Calculations on tetragonal Co₇Mn [P4/mmm] ((001) biaxial strain, ε = -1.2%) with MEAM (force field) yield a volume of 11.0 Å³ per atom.
Calculations on orthorhombic zinc metasilicate (ZnSiO₃) [Pmn2₁] with r²SCAN yield a volume of 13.1 Å³ per atom. Experiment gives ZnSiO3 (C2/c) a volume of 11.05 Å³/atom (diffraction).
With PBE, we obtain for orthorhombic barium monosilicide (BaSi) [Cmcm] ((001) biaxial strain, ε = -1.5%) a volume of 31.1 Å³ per atom. In the lab, unstrained BaSi (Cmcm) shows a volume of 30.97 Å³/atom (diffraction).
With CHGNet 0.3.0 (machine-learned potential), we obtain for SrCu2As2 [P-3m1] (-1.2% biaxial strain in the (0001) plane) a volume of 20.9 Å³ per atom.
Calculations on hexagonal AlC [P6₃/mmc] with PET-OMAD-S (machine-learned potential) yield a volume of 11.4 Å³ per atom.
Calculations on monoclinic Ge₁₁C₃ [Cm] with GFN1-xTB (tight binding) yield a volume of 18.9 Å³ per atom.
With GFN1-xTB (tight binding), we obtain for hexagonal VTi₇ [P6̄m2] ((0001) biaxial strain, ε = +2%) a volume of 17.8 Å³ per atom.
With SevenNet-0 (machine-learned potential), we obtain for tetragonal ordered Hf₀.₅Ti₀.₅O₂ [I4₁md] a volume of 11.7 Å³ per atom.